First-principles data

Formula  Space group  Method  Result  experimental value
hexagonal-diamond germanium  P63/mmc, No. 194  GGA-PBEsol  unit-cell edge length a 3.996 Å; c-axis lattice parameter 6.588 Å; mass density 5.295 g/cc; mean NN distance 2.451 Å; smallest first-neighbour distance of germanium 2.451 Å; maximum first-shell Ge–neighbour separation r_max 2.465 Å  Ge (P63/mmc): a = 3.986, c = 6.577 Å (nanostructure, synchrotron X-ray diffraction); Ge (cubic, Fd-3m): density 5.323 g/cm³ (298 K)
ditantalum pentoxide  Cmmm, No. 65  LDA  formation energy from the elements -3.32 eV/atom  Ta2O5 (β): formation enthalpy -3.029 eV/atom (powder, 298.15 K, combustion bomb calorimetry)